First-principles data

formula & symmetry & observed & functional & volume [Å³/atom] \\
\hline
ZnGa2SeS3 & Pnma & - & HSE06+D3 & 21.3 \\
Ba6Sr4Ac2Cu3O6N6 & Immm & - & DFT-r2SCAN & 20.0 \\
Mg2Al2S5 & P-3m1 & - & DFT-HSE06 & 20.9 \\
In7AlAs8 & C2 & - & r²SCAN+rVV10 & 27.3 \\
InHf3S6 & P-31m & - & DFT-r2SCAN & 26.6 \\
CaSn2P2 & R-3m & - & DFT-r2SCAN & 24.6 \\
KBa23Bi15O60(SO4) & R3m & - & DFT-r2SCAN & 18.4 \\
GaAlSbAs & R3m & - & r²SCAN+rVV10 & 25.8 \\
Heusler Fe2TiSi & - & - & DFT-r2SCAN & 11.2 \\
Y7Te8I5 & P1 & - & r²SCAN+rVV10 & 37.3 \\
PbS2 & I4/mcm & - & DFT-HSE06 & 23.7 \\
Li2C6(CO3) & P-3c1 & - & r²SCAN+rVV10 & 9.1 \\
Li3As4O12 & C2/m & - & DFT-r2SCAN & 9.9 \\
K8Tl3Ta2O6F9 & I4/mmm & - & DFT-r2SCAN & 18.1 \\
Ba3IrO6 & P21/c & - & DFT-r2SCAN & 16.1 \\
Ta2PtAl3 & P63/mmc & - & DFT-r2SCAN & 15.4 \\
Ga4Al5Sb9 & C2 & - & r²SCAN+rVV10 & 28.9 \\
Y2ThGeON4 & I4/mcm & - & DFT-r2SCAN & 12.8 \\
RuOF2 & Cmmm & - & DFT-r2SCAN & 19.1 \\
CsLaIr4Ge2Si2 & P4/mmm & - & DFT-r2SCAN & 21.4 \\
Cu3TiTa3O11 & R-3c & - & r²SCAN+U & 11.4 \\
VFeB6 & Pmn21 & - & DFT-r2SCAN & 7.4 \\
Pa3Pt & Pnma & - & DFT-r2SCAN & 23.2 \\
CrSi & P4/nmm & CrSi (P213): volume = 12.33 Å³/atom (diffraction) & DFT-r2SCAN & 11.6 \\